Calculated properties

Calculations on Be₃BaLiF₉ (#146) with r2SCAN yield a theoretical least direct gap of 8.01 eV.
Calculations on Mn₃Sr₂Sb₂O₂ (#139) with r2SCAN yield a largest atomic moment of 4.02 μB, a magnetisation of 0.00 T, a size of the spin polarisation at Fermi level of 0.0 % and a lead of parallel spins over the best other order of -240 meV per magnetic atom. In the lab, it shows an ordered moment of 4.2 μB (for Mn, neutron powder diffraction).
Calculations on Ti₃O (#162) with r2SCAN yield an energy of formation of -1.51 eV/atom.
With r²SCAN+rVV10, we obtain for AlPd₂NaO₆ (#63) a shear modulus of 38 GPa and a Young's modulus of 98 GPa.
With PBEsol, we obtain for OsO2 (C2/m) a net moment of 0.00 μB/atom.
With r²SCAN+rVV10, we obtain for Sr₂TeBr₂ (#164) a volume of 35.0 Å³/atom.
With r2SCAN, we obtain for LiB3O5 (P21) a density of 3.04 g/cm³ and a cohesive energy of 6.33 eV/atom. As measured, LiB3O5 (Pna21) has a density of 2.47 g/cm³ (single crystal, X-ray density, X-ray diffraction).
Calculations on LuCsSiS₄ (#12) with HSEsol yield a volume of 27.7 Å³/atom.
Calculations on Al₄Tl₂Te₉ (#2) with r²SCAN+rVV10 yield a volume of 31.9 Å³/atom.
With HSE06, we obtain for Be₂BO₃HF₂ (#5) a theoretical least direct gap of 8.32 eV, a density of 2.00 g/cm³ and an energy above competing phases of 58 meV/atom.
With r²SCAN+U, we obtain for VAl₂BeO₆ (#62) (remark: the magnetic order is undecided) a largest atomic moment of 0.79 μB, a magnetisation of 0.13 T and a lead of parallel spins over the best other order of 0.0 meV per magnetic atom.
Calculations on trigonal Ge₂Sb₂Te₅ with r²SCAN+rVV10 yield a theoretical band gap of 0.00 eV. In the lab, it shows an optical gap of 0.5 eV (hexagonal).
Calculations on UBaO₃ (#62) with r2SCAN yield a density of 8.15 g/cm³, an energy above competing phases of -37 meV/atom and a cohesive energy of 6.62 eV/atom. In the lab, UBaO3 (perovskite type) shows a density of 8.324 g/cm³ (X-ray cell volume).
With HSE06, we obtain for InTlNa₂F₆ (#7) a theoretical band gap of 5.67 eV.
With r2SCAN, we obtain for Sn₂V₅Si (#140) a net moment of 0.00 μB/atom.
Calculations on LiAgO₂H₂ (#12) with HSE06 yield an energy of formation of -1.02 eV/atom.
With r2SCAN, we obtain for CoKCs₂F₆ (#225) a bulk modulus of 43 GPa.
With r2SCAN, we obtain for LaPt3B (P4mm) an energy of formation of -0.98 eV/atom.
With r²SCAN+rVV10, we obtain for SnAu₂BaS₄ (#20) a shear modulus of 15 GPa and a Young's modulus of 41 GPa.
Calculations on PbSiO₃ (#19) with r2SCAN yield a volume of 15.8 Å³/atom. Experiment gives PbSiO3 (P2/c) a volume of 14.79 Å³/atom (diffraction).
Calculations on LiFeF4 (Cm) with r²SCAN+U yield a theoretical least direct gap of 4.30 eV.
Calculations on BiPoI (#156) with r²SCAN+rVV10 yield an energy of formation of -0.36 eV/atom.
With HSEsol, we obtain for LiBaBr3 (Pnma) an energy of formation of -2.16 eV/atom.
Calculations on Cs₃SbS₄ (#62) with DD-r²SCANH with spin-orbit coupling yield an excess of the least direct gap over the band gap by DD-r2SCANH of 0.00 eV.